DFT results

LaNi2SbN (100) surface (space group Cmcm, No. 63), d_slab = 7.5 Å by BLYP -> average DOS within approximately ±0.2 eV of the Fermi level 0.768 states/eV per atom
Zr4CoAg (110) surface (space group P4/mmm, No. 123), d_slab = 6.8 Å by r²SCAN -> magnetization M 0.38 μB per atom
lead polonide (PbPo) (space group Fm-3m, No. 225), (110) surface plane, d_slab = 13.9 Å by GGA-PBEsol -> surface energy σ 0.31 J/m2
Ni3GaTe2, 2D sheet by r2SCAN+SOC -> work function φ 4.36 eV
K2TaSnO6 (space group Fm-3m, No. 225), indium replacing tin, substituted fraction x = 1/4 by HSE -> substitution energy 3.10 eV
Ge3Si5 (space group I-42m, No. 121), arsenic replacing germanium (site 1 of 2), substituted fraction x = 1/24 by r²SCAN -> a-axis lattice constant 5.526 Å, lattice parameter c 10.99 Å, average distance from the dopant site to its 4 nearest neighbors 2.440 Å, change in average atomic volume -0.163 %
Cs2Au2SnS4 (space group Fddd, No. 70), neutral missing sulfur atom, 36-atom simulation cell, with respect to the elemental phases by r²SCAN -> ΔEf 1.62 eV
Ca4IrCu (space group C2/c, No. 15) by r²SCAN -> average DOS within approximately ±0.4 eV of the Fermi level 0.513 states/eV per atom
Mg4CuGa (space group I422, No. 97), indium replacing magnesium, substituted fraction x = 1/16 by TM -> average DOS within approximately ±0.4 eV of the Fermi level 0.377 states/eV per atom
Y3RhZn2 (space group P4/mmm, No. 123) by optB88-vdW -> average DOS within approximately ±0.4 eV of the Fermi level 0.725 states/eV per atom
PtSi2 (space group Fm-3m), Al substituting for Pt, 1 in 16 by HSE -> average DOS within approximately ±0.4 eV of the Fermi level 0.235 states/eV per atom
Rh7Pd (space group Fm-3m, No. 225), lithium replacing palladium, substituted fraction x = 1/4 by r²SCAN -> a-axis lattice constant 7.618 Å, average distance from the dopant site to its 12 nearest neighbors 2.660 Å, change in average atomic volume -0.736 %
WPt6Zn (space group P4/mmm), neutral Pt vacancy (next to 8 Pt, 2 W and 2 Zn), 32-atom cell, from the pure elements by HSE (remark: doubtful: it includes the strain energy of another functional's geometry) -> ΔEf 1.82 eV
AlSiP3 (001) surface (space group Pnma, No. 62), d_slab = 9.1 Å by HSE -> EA 4.76 eV
KAgReCl6 (space group P312, No. 149) by GGA-PBEsol -> cell volume per atom 27.9 Å³/atom
CsCaHClF (space group Pmmm, No. 47) by RPA@r2SCAN (remark: doubtful: the cell and its end members may not have kept one structure) -> formation energy referenced to the P4/mmm phases of CsCaHF2 and CsCaHCl2 51.24 meV/atom
Cu2GeTe3 (space group Imm2), (010) surface, 18.8 Å film by MACE-MPA-0 (machine-learned potential) -> surface energy σ 0.23 J/m2
corundum-type V2O3 (space group R-3c), (10-11) surface, 7.9 Å film by BEEF-vdW -> average DOS within approximately ±0.2 eV of the Fermi level 0.460 states/eV per atom, degree of spin polarisation around EF 52.91 %, maximum local spin moment 2.010 Bohr magnetons
Zr4Pt4SnGeSi2 (space group Pm, No. 6) by r²SCAN -> bulk modulus B0 158 GPa
MgPSe3, silicon replacing phosphorus in a sheet, 12.5% Si doping by HSE03 -> IP 6.53 eV
Cu4SnGeTe6 (space group Cm, No. 8) by BEEF-vdW -> average DOS within approximately ±0.4 eV of the Fermi level 0.291 states/eV per atom, formation energy referenced to the Cm phases of Cu2SnTe3 and Cu2GeTe3 2.177 meV/atom
LaCo3CuC (space group P6/mmm) by LDA -> average DOS within approximately ±0.4 eV of the Fermi level 0.936 states/eV per atom
Lu2Si2O7 (space group C2/m), Hf substituting for Lu, 1 in 6 by GGA-PBEsol -> calculated largest energy gap near the Fermi level 4.315 eV, calculated HOMO-LUMO gap 0.000 eV [experimental value: undoped Lu2Si2O7 (C2/m): optical gap 7.15 eV (10 K, exciton peak in synchrotron VUV luminescence excitation)]
monocalcium aluminate (CaAl2O4) (space group P21/m, No. 11), (010) surface plane, d_slab = 3.8 Å by r²SCAN -> EA 1.24 eV